Calculated properties

| compound | symmetry | system | theory | magnetic moment per atom [μB/atom] | measured |
|---|---|---|---|---|---|
| La2MnTiS6 | Fm-3m, No. 225 | - | PBE | 0.3 | - |
| Co2PdMn | P21/m | - | optB88-vdW | 0.5 | - |
| TaMn2B6 | P6/mmm, No. 191 | - | revTPSS | 0.4 | - |
| Co2AlF9 | C2, No. 5 | - | r2SCAN | 0.0 | - |
| Co2RhNiP2 | P-62m | - | PBE | 0.1 | - |
| copper indium oxide | P-6m2, No. 187 | fixed CuScO2 cell | PW91 | 0.0 | - |
| Fe3Co | Pm-3m, No. 221 | - | PBE | 2.3 | Fe0.75Co0.25 (alloy, Im-3m): saturation moment per atom 2.45 μB (magnetization) |
| FePt2Ni | P4/mmm | - | PBE | 1.2 | - |